Simulation summary

compound & space group & case & method & remark & result & measured \\
\hline
Cr5Cu & P4/mmm & - & SevenNet-l3i5 (machine-learned potential) & - & K$_{0}$ 194 GPa & - \\
TaWS$_{2}$Te$_{2}$ & P3m1 & - & r2SCAN+rVV10 & - & near-Fermi-level density of states (DOS, window half-width ≈ 0.4 eV) 0.472 states/eV per atom & - \\
CaPbF$_{6}$ & R-3 & - & HSE & doubtful: it includes the strain energy of another functional's geometry & E$_{f}$ -2.64 eV/atom & - \\
IrAlF$_{6}$ & R-3 & - & r²SCAN & doubtful & average electron effective mass 3.80 mₑ & - \\
Ga$_{7}$Bi$_{3}$As$_{2}$Sb$_{2}$ & R3m & - & r²SCAN & - & atomic volume 28.4 Å^3/atom & - \\
GaBiS$_{2}$ & R-3m & - & LDA & without LO-TO splitting & top zone-centre optical mode 216 1/cm & - \\
ordered Cd$_{0.125}$Zn$_{0.875}$O & P3m1 & biaxial ε$_{∥}$ = -1%, (11-20) plane & MACE-MPA-0 (machine-learned potential) & - & atomic volume 12.8 Å^3/atom & - \\
LaAlSiO5 & C2/c & - & DD-r2SCANH & - & onset of the high-absorption region (α ≥ 10/μm) 8.841 eV; reflectance at 589 nm 6.928 %; index of refraction at 589 nm 1.714; extinction coefficient κ (λ = 589 nm) 0.000; index of refraction at 193 nm 1.849; extinction coefficient κ (λ = 193 nm) 0.000 & - \\
Hf2FePtSb2 & I-42d & -1.2% biaxial strain in the (001) plane & GGA-PBEsol & doubtful & average electron effective mass 1.81 mₑ & - \\
Fe$_{3}$Cu & P4/mmm & fixed Fe$_{3}$Ir cell & PBEsol+SOC & - & theoretical E$_{g}$ 0.00 eV & - \\
C$_{8}$H$_{20}$Cu$_{2}$I$_{2}$N$_{4}$S$_{4}$ & P-1 & biaxial ε$_{∥}$ = -0.75%, (010) plane & HSE06+D3 & - & d$_{max}$ from N to its first coordination shell 1.017 Å & - \\
Sn$_{2}$GeZnO$_{4}$ & Pm & - & HSE & - & theoretical smallest direct gap 1.760 eV; directional harmonic mean hole mass ⟨1/m$_{h}$*⟩⁻¹ 0.490 mₑ & - \\
HgTe & P3221 & -1.2% uniaxial strain along [0001] & HSE & - & atomic volume 33.2 Å^3/atom & unstrained HgTe (F-43m): volume 33.85 Å³/atom (diffraction) \\
Na2BeGeSb2 & P3m1 & - & GGA-PBEsol & - & K$_{0}$ 33 GPa & - \\
Al$_{3}$N$_{2}$As & I-4m2 & biaxial ε$_{∥}$ = -1.5%, (001) plane & r2SCAN+D4 & - & near-Fermi-level density of states (DOS, window half-width ≈ 0.2 eV) 0.077 states/eV per atom & - \\
Au$_{5}$Sn & R32 & - & HSE & - & theoretical E$_{g}$ 0.00 eV & band gap 0 eV (a metal, no gap) \\